According to hybrid DFT (HSE06), La2NiGeO6 in P21/c has a calculated smallest direct band-gap energy Eg,dir of 4.76 eV.
At the DFT (r2SCAN) level, MoFeNiPt in I-4m2 shows an unscreened plasma frequency of 3.80 eV, a root-mean-square Fermi velocity of 3.23 ×10⁵ m/s, a bulk resistivity × electron mean free path of 12.7 ×10⁻¹⁶ Ω m², a lowest plasma frequency ωp of 3.36 eV, a highest plasma frequency ωp in any direction of 4.00 eV and a product of resistivity and electron mean free path along the most favourable axis of 11.3 ×10⁻¹⁶ Ω m².
At the r2SCAN+SOC level, sodium silver mercury chloride (Na₃Ag₃HgCl₈) in R-3m shows a SOC-corrected r2SCAN band gap of 2.31 eV.
According to hybrid DFT (HSE06), H3 Nb4 S6 Se2 in P-6m2 has a calculated band gap Eg of 0.23 eV.
According to hybrid DFT (HSE06), rubidium aluminum fluoride (RbAl₂F₇) in P2/m has a calculated smallest direct band-gap energy Eg,dir of 9.27 eV and a calculated band gap including spin-orbit coupling of 9.22 eV.
At the r2SCAN+SOC level, francium mercury fluoride (FrHgF₃) in Pm-3m shows a spin splitting of the valence band of 0.00 meV, a valence-band spin-splitting strength αv of 0.00 eV Å, a spin-splitting energy ΔE (CB) of 0.00 meV and a conduction-band spin-splitting constant α of 0.00 eV Å.
According to r2SCAN+rVV10, rubidium lanthanum mercury selenide (RbLaHgSe₃) in Cmcm has an electric field gradient (EFG) Vzz at rubidium nuclei of -0.31 ×10²¹ V/m², an asymmetry parameter η of the Rb EFG tensor of 0.51, an unsigned quadrupole coupling constant (QCC) of Rb of 0.989 MHz, a Rb NQR frequency ν_NQR (highest line) of 0.516 MHz, an electric field gradient (EFG) Vzz at lanthanum nuclei of 4.74 ×10²¹ V/m² and an asymmetry parameter η of the La EFG tensor of 0.54.
According to DFT (r2SCAN), CaHf₂Ir₃ intermetallic in P4/mmm has an avg. Bader vol. (Ca) of 12.9 Å^3, an avg. Bader vol. (Hf) of 11.9 Å^3 and an avg. Bader vol. (Ir) of 24.6 Å^3.
According to r2SCAN+U, neodymium molybdenum oxide (Nd₃MoO₇) in P2₁2₁2₁ has a C44 of 69.7 GPa, a C55 of 95.7 GPa and a C66 of 55.1 GPa.
According to hybrid DFT (HSE06), silver nickel bromide (AgNiBr₆) in P-1 has a size of the largest magnetic moment inside any nickel atomic sphere of 1.61 μ_B and a size of the largest magnetic moment inside any silver atomic sphere of 0.21 μ_B.
According to DFT (r2SCAN), ordered Mg₀.₅Zn₀.₅Ni₂ in F-43m has a Ni 3d projected DOS at the Fermi level (states/eV per Ni atom) of 1.09 and a Zn 3d projected DOS at the Fermi level (states/eV per Zn atom) of 0.006.
At the DFT (r2SCAN) level, the 151Eu Mössbauer spectrum of potassium europium chromium oxide (KEuCr₂O₈) in C2/m shows a Eu IS vs. EuF₃ of 1.6 mm/s.
In experiments on YZn (Pm-3m), the volume is 22.90 Å³/atom (diffraction). At the DFT (r2SCAN) level, CsCl-type YZn shows a volume per atom of 22.7 Å³ per atom.
According to DFT (r2SCAN), the 193Ir Mössbauer spectrum of platinum iridium oxide (PtIrO₄) in P2/m has an Ir IS vs. Ir metal of -0.88 mm/s.
At the r2SCAN shifted to the HSE06 gap level, Dy1 I3 O9 in P2₁/c (remark: 4f levels left out) shows a direct-transition absorption onset at α = 1 × 10⁴ cm⁻¹ of 5.11 eV, a calculated blueshift of the absorption onset from the bandgap of 0.09 eV, a direct-transition absorption onset at α = 10 × 10⁴ cm⁻¹ of 5.25 eV, a direct contribution to the absorption coefficient at 589 nm of 0.00 per μm and a theoretical maximum power conversion efficiency of a 0.5 μm thick solar cell from direct absorption of 0.0 %.
According to r2SCAN+rVV10, F1 Li1 O3 S1 in C2/m has a pressure derivative of the band gap of 125 meV/GPa, a calculated dE_g/d ln V of -2.24 eV, a calculated slope of the minimum direct gap vs. ln(V/V0) of -2.24 eV and a bulk modulus B of 17.9 GPa.
According to r2SCAN+U shifted to the HSE06 gap, iron gold oxide (FeAuO₄) in I4₁md has a calculated blueshift of the absorption onset from the bandgap of 0.47 eV, a direct-transition absorption onset at α = 10 × 10⁴ cm⁻¹ of 2.36 eV, a direct contribution to the absorption coefficient at 589 nm of 2.3 per μm and a theoretical maximum power conversion efficiency of a 0.5 μm thick solar cell from direct absorption of 16.7 %.
At the r2SCAN+U level, CrWO4 in Cmmm shows a hole mass along the b-axis of 0.54 m_0 and a hole effective mass along the c axis of 0.64 m_0.
According to DFT (r2SCAN), Sm₄Co₃Ga₁₆ intermetallic in P4/mmm (remark: metallic, and in good metals electrons carry most of the heat) has a K/G of 1.43, a speed of longitudinal sound waves of 4.84 km/s, a transverse speed of sound of 2.91 km/s, an average elastic wave velocity vm of 3.22 km/s, a ΘD of 368 K and a minimal lattice thermal conductivity (k_min) of 0.88 W m-1 K-1.
According to DFT (r2SCAN), Ba1 Ge1 Si1 in P2₁3 has a C11 of 83.2 GPa, a C12 of 35.4 GPa and a C44 of 41.2 GPa.
According to DFT (r2SCAN), Au₅Al₃ intermetallic in Cm has a resistivity × MFP, worst axis of 34.2 ×10⁻¹⁶ Ω m².
According to r2SCAN+rVV10, rubidium calcium cerium selenide (Rb₃CaCe₃Se₈) in R-3m has an unsigned quadrupole coupling constant (QCC) of Ca of 0.887 MHz and a Ca NQR frequency ν_NQR (highest line) of 0.190 MHz.
According to hybrid DFT (HSE06), C₂₂H₂₂N₄NiO₄ in P-1 has a calculated band gap Eg of 2.96 eV.
At the DFT (r2SCAN) level, MnNi₃ intermetallic in C2/m shows an interband imaginary permittivity ε″ at 0.5 eV of 42, an interband imaginary permittivity ε″ at 0.75 eV of 30, an interband imaginary permittivity ε″ at 1 eV of 31, an interband imaginary permittivity ε″ at 1.25 eV of 30, an interband imaginary permittivity ε″ at 1.5 eV of 26 and an interband imaginary permittivity ε″ at 2 eV of 19.